compound & symmetry & system & experimental value & theory & bulk modulus B [GPa] \\
\hline
Mg4La2PtCd & Amm2, orthorhombic & - & - & r2SCAN & 51 \\
Sc2NiGaO6 & R3 & - & - & CHGNet 0.3.0 (machine-learned potential) & 96 \\
BaPb2Te3 & P-3m1, trigonal & - & - & HSE06 & 38 \\
CuGaSiTe4 & I-4 & on the lattice of CuInSiTe4 & - & PBEsol & 26 \\
SnGeO4 & I-4m2, tetragonal & - & - & SevenNet-l3i5+D3(BJ) (machine-learned potential) & 154 \\
Ta3WAs4 & P-1 & - & - & MACE-MPA-0 (machine-learned potential) & 181 \\
AlGaTe3 & Pmm2 & - & - & PET-OMAD-S (machine-learned potential) & 27 \\
VPd3 & Pm-3m, cubic & - & VPd3 (I4/mmm): bulk modulus = 180.3 GPa (ultrasonic sound velocities at 10 MHz) & MACE-MPA-0 (machine-learned potential) & 177 \\
Mg3ZnO4 & Cmmm, orthorhombic & - & - & HSE06 & 172 \\
Cs2SnBr4I2 & I4/mmm & on the lattice of Cs2SnCl4I2 & - & PET-MAD-S 1.6+D3(BJ) (machine-learned potential) & 23 \\
Ca6SSe3Te2 & C2/m, monoclinic & - & - & SevenNet-l3i5 (machine-learned potential) & 44 \\
vacancy-ordered double perovskite Cs2SnCl6 & Fm-3m, cubic & - & - & r2SCAN & 12 \\